Formula; Space group; System; Theory; Remark; Result; experiment
tetragonal YMoSi; P4/nmm, tetragonal; -; GGA-PBEsol; without LO-TO splitting; maximum zone-center phonon frequency (no LO-TO splitting) 347 cm⁻¹; -
ilmenite-type calcium stannate; -; -1% [11-20] uniaxial strain; CAM-B3LYP; -; volume 13.3 Å3/atom; unstrained CaSnO3 (R-3): volume 13.29 Å³/atom (diffraction)
Pd4NiAu; P4/mmm; -; GGA-PBEsol; -; compression modulus 200 GPa; -
Fe2InB2; Cmmm; -; r²SCAN; not the ground state; volume 10.4 Å3/atom; -
monoclinic Bi₂InTe₃SeCl; Cm, monoclinic; -; GGA-PBEsol; -; "density ρ 7.070 g/cm^3; nearest-neighbor distance averaged over all atoms 2.902 Å; lattice parameter along the a axis 13.62 Å; lattice parameter b 4.209 Å; c-axis length 9.851 Å; lattice parameter β (conventional cell) 121.0 °"; -
rhombohedral RbYIn₂Cl₆; R3, rhombohedral; -; r²SCAN; -; C44 4.58 GPa; -
tetragonal SrTiPt₂Ga; I-4m2, tetragonal; (001)-plane biaxial strain: -0.5%; HISS; -; volume 19.9 Å3/atom; -
BaAlGaO4; Cc; -; GGA-PBEsol; -; compression modulus 83 GPa; -
tetragonal SrMgZnGa₂; I-4m2, tetragonal; external pressure of 4 GPa; HISS; -; near-Fermi-level density of states (DOS, window half-width ≈ 0.2 eV) 0.355 states/eV per atom; -
La2TeS; R3m; -; r²SCAN; -; average electron speed at the Fermi level 2.761 10⁵ m/s; -
HfRuVN3; Imm2; -; PET-OMat-S (machine-learned potential); without LO-TO splitting; maximum zone-center phonon frequency (no LO-TO splitting) 612 cm⁻¹; -
rhombohedral ScKSe₂; R3m, rhombohedral; -; r²SCAN; without LO-TO splitting; maximum zone-center phonon frequency (no LO-TO splitting) 282 cm⁻¹; -
orthorhombic SrCaPt₂Ga; Imm2, orthorhombic; -; r²SCAN+SOC; -; near-Fermi-level density of states (DOS, window half-width ≈ 0.2 eV) 0.362 states/eV per atom; -
tetragonal Mn₂InGa; P4/mmm, tetragonal; at the lattice parameters of Ti₂InGa; r²SCAN+SOC; -; magnetic moment 1.89 μB per atom; -
hexagonal dimanganese nitride (Mn₂N); P6₃/mmc, hexagonal; -; r²SCAN; -; lowest zone-centre optic mode frequency (negative when imaginary) 166.6 cm⁻¹; -
orthorhombic BaCa₃Se₄; Cmmm, orthorhombic; -; r²SCAN; -; calculated energy gap 2.36 eV; -
CuAsS; P-3m1; -; r²SCAN+SOC; -; near-Fermi-level density of states (DOS, window half-width ≈ 0.2 eV) 0.270 states/eV per atom; -
triclinic Ga₂IClBr₄; P1, triclinic; -; PET-OMat-S+D3(BJ) (machine-learned potential); -; volume 28.8 Å3/atom; -
Ni3Sn-type Ni₃In; -; (11-20)-plane biaxial strain: +1.5%; vdW-DF; -; "near-Fermi-level density of states (DOS, window half-width ≈ 0.2 eV) 1.452 states/eV per atom; largest local spin magnetic moment μ_spin 0.001 Bohr magnetons"; -
orthorhombic VIr; -; -0.5% [100] uniaxial strain; GGA-PBEsol; -; volume 13.3 Å3/atom; unstrained VIr (Cmmm): volume 13.67 Å³/atom (diffraction)
cubic MgTiRuIr; F-43m, cubic; (111)-plane biaxial strain: +2%; r²SCAN; -; volume 14.9 Å3/atom; -
trigonal Zr₅TiN₆; P-3m1, trigonal; -; PET-OMAD-S (machine-learned potential); -; "G_VRH 135.8 GPa; Hill Young's modulus EH 343.8 GPa; C11 411.7 GPa; C12 135.5 GPa; C13 183.8 GPa; C33 369.6 GPa"; -
tetragonal CaCu₄Zn₂; I4/mmm, tetragonal; -; HISS; -; near-Fermi-level density of states (DOS, window half-width ≈ 0.2 eV) 0.241 states/eV per atom; -
PtPdZn; I4mm; -; r²SCAN-L; -; "near-Fermi-level density of states (DOS, window half-width ≈ 0.2 eV) 0.371 states/eV per atom; average electron speed at the Fermi level 8.111 10⁵ m/s"; -
SiO2; Ibam; -3.6% biaxial strain in the (010) plane, other dimensions held; HSE06+BSE; -; "EB of the lowest-lying direct exciton 1.036 eV; n at 589 nm including e–h interaction 1.620"; "unstrained SiO2 (phase not stated): refractive index 1.55 (average index); unstrained SiO2 (α-quartz, P3121): exciton binding energy 0.6 eV (single crystal, approximate, absorption edge minus first exciton peak)"
rhombohedral PtTe; R-3m, rhombohedral; (0001)-plane biaxial strain: +1.6%; optB88-vdW; -; calculated energy gap 0.00 eV; unstrained PtTe (R-3m): band gap 0 eV (a metal, no gap)
KLiO; Cmce; +2.25% shear strain between [100] and [010]; PET-OMAD-S+D3(BJ) (machine-learned potential); -; "energy difference ΔE with respect to the unstrained lattice 0.109 meV/atom; τ 0.147 GPa"; -
tetragonal Ti₄AuIn₃; P4/mmm, tetragonal; -; HSE; -; calculated energy gap 0.00 eV; -
In2Ga3AlSb6; Pmm2; -; PET-MAD-S 1.6 (machine-learned potential); -; formation energy per atom -0.23 eV per atom; -
orthorhombic chromium tetraphosphide (CrP₄); Immm, orthorhombic; -; SCAN+rVV10; -; magnetic moment 0.42 μB per atom; -
tetragonal zirconium germanate (ZrGeO₄); I4₁/amd, tetragonal; -; r²SCAN; without LO-TO splitting; maximum zone-center phonon frequency (no LO-TO splitting) 909 cm⁻¹; ZrGeO4 (I41/a): highest zone-centre phonon 802 cm⁻¹ (powder, Raman spectroscopy)
Al6P3AsSb2; P3m1; -; GAM; doubtful; CBM effective mass 0.23 m_0; -